Crystal; Space group; System; measured; Functional; Remark; Result
B2 ScAg; Pm-3m, No. 221; -; -; revPBE; -; N(E) within ~0.2 eV of EF 0.867 states/eV per atom
wurtzite GaN; P63mc; +2.4% biaxial strain in the (11-20) plane; unstrained GaN (P63mc): band gap = 3.34 eV; RPBE; -; theoretical Eg 1.59 eV
PbSi3Ge4; Cm, No. 8; -; -; DFT (r2SCAN); -; "theoretical density 5.145 g/cm³; average nearest-neighbour interatomic distance 2.435 angstrom; lattice parameter a 15.04 angstrom; lattice parameter b 4.020 angstrom; c-axis lattice parameter 6.998 angstrom; conventional unit-cell parameter β 117.4 degrees"
MgGeN2; R3m, No. 160; -; -; PBE+D3; -; heat of formation -0.44 eV per atom
TaNb2WB4; R3m; -; -; PET-OMAD-S (machine-learned potential); without LO-TO splitting; highest phonon wavenumber at q = 0 (without LO–TO splitting) 680 cm-1
Au3Cu3Sn2; Amm2, No. 38; -3% uniaxial strain parallel to [010]; -; DFT-PBEsol; -; average volume per atom 16.4 Å³/atom
Be2Zn3S3Se2; R3m, No. 160; -0.75% isotropic strain within the (0001) plane; -; DFT-PBEsol; -; average volume per atom 18.2 Å³/atom
1T-PtSe2; P-3m1, No. 164; -; volume = 20.18 Å³/atom (diffraction); rev-vdW-DF2; -; average volume per atom 21.1 Å³/atom
Mg4Te3Se; P-43m, No. 215; -; -; DFT-PBEsol; -; average volume per atom 31.4 Å³/atom
Na2LiF3; P-3m1, No. 164; +2% isotropic strain within the (0001) plane; -; DFT-PBE; -; "strain energy 2.235 meV/atom; average of the two in-plane principal stresses (tension taken as positive) 1.941 GPa"
MoReS4; Cm, No. 8; -; -; optB88-vdW; -; average volume per atom 18.2 Å³/atom
Mg3In2GeO8; Cm; -; -; mBJ; -; theoretical Eg 3.79 eV